Simulation summary

orthorhombic Be2ReO(OH)N2 [Pmn2_1] by the RPA on parting layers (on PBEsol's orbitals, with r2SCAN+rVV10's spacing and relaxation) -> exfoliation energy per unit area at the RPA level 76.9 meV Å⁻²
hexagonal iridium molybdenum nitride (Ir2Mo4N3) [P6_3/mmc] by r2SCAN -> ρ_calc 12.90 g/cm3, cohesive energy (E_coh) 6.08 eV/atom, total density of states (TDOS) at EF 0.586 per eV per atom
orthorhombic Nb3O7F(100) surface [Cmmm] by HSE06, with the vacuum from r2SCAN+rVV10 -> IP_HSE06 8.32 eV, HSE06 electron affinity of the most stable surface 5.34 eV
Sc2TaNb20S40 [P-1] by LDA -> atomic volume 18.1 Å3/atom
cubic Ca3MgSi4O12 [Ia-3] by r2SCAN -> enthalpy of formation -3.17 eV/atom
rhombohedral Mg9Ge2S8(11-26) surface [R3m] by r2SCAN (remark: may be polar) -> surface energy 0.70 J/m²
AgMgInSe3 [Cm] by r2SCAN+rVV10 -> modulus of rigidity 13 GPa, Young's modulus 37 GPa
KTl4In5Se10 [I4/mcm] by r2SCAN+rVV10 -> ρ_calc 6.60 g/cm3, energy relative to the most stable decomposition products 0 meV per atom, cohesive energy (E_coh) 3.27 eV/atom
tetragonal lead oxide (PbO) [I4_1/a] by HSE06 -> atomic volume 25.6 Å3/atom [experiment: PbO (P4/nmm): volume 19.83 Å³/atom (295 K, diffraction)]
cubic intermetallic Ni2Rh3Pt3 [Im-3m] by r2SCAN -> magnetic moment per atom 0.50 Bohr magnetons per atom
PdAuBe2 [Fm-3m] by r2SCAN -> enthalpy of formation -0.34 eV/atom
orthorhombic intermetallic Ir2Ga2Sn [Pbcn] by r2SCAN -> atomic volume 16.8 Å3/atom
triclinic V2SiTe4 [P-1] by r2SCAN+rVV10 -> layer exfoliation energy 20.9 meV Å⁻²
monoclinic MoTeSe(100) surface [C2/m] by r2SCAN+rVV10 -> vacuum work function 4.89 eV
chalcopyrite ZnSiAs2 [I-42d] by r2SCAN -> atomic volume 21.4 Å3/atom
orthorhombic Cs6Li5AlAs2Te2Se2 [Ibam] by r2SCAN+rVV10 -> bulk modulus B 21 GPa
orthorhombic CrPO4 [Imma] by HSE06 -> calculated Eg (direct) 4.49 eV
MgZr2N [R-3m] by r2SCAN -> enthalpy of formation -0.97 eV/atom
rhombohedral SnHPO3 [R3] by r2SCAN -> enthalpy of formation -1.59 eV/atom
hexagonal potassium actinium telluride (KAc3Te4) [P6_3/mmc] by r2SCAN+rVV10 -> enthalpy of formation -1.75 eV/atom
hexagonal scandium niobium oxide (ScNb3O6) [P6_322] by HSE06 -> calculated Eg (direct) 1.91 eV, calculated band gap including spin-orbit coupling 1.86 eV
Co2SnSb [P-6m2], (11-22) surface by r2SCAN (remark: on (11−22), nearest to Co) -> r2SCAN H2(g) dissociative chemisorption barrier 0.08 eV
Sb2O5 [Pccn] by HSE06 -> calculated Eg (direct) 2.71 eV, ρ_calc 6.23 g/cm3 [experiment: Sb2O5 (C2/c): density 6.7 g/cm³]
monoclinic Pt2Sb3Te [P2_1] by r2SCAN+rVV10 -> modulus of rigidity 56 GPa, Young's modulus 145 GPa